DFT results

r²SCAN gives LiMg2AgC6 (space group P-1) a formation energy of 0.37 eV/atom.

When MgAg (Pm-3m) is measured, the formation enthalpy is -0.1912 eV/atom (273 K, tin solution calorimetry). GGA-PBE predicts that B2 MgAg (space group #221) has a formation energy of -0.25 eV/atom.

GGA-PBEsol gives Li3FeN2 (space group Ibam) a formation energy of -0.51 eV/atom.

PBE0 predicts that KBiF4 (space group P21) has a formation energy of -2.64 eV/atom.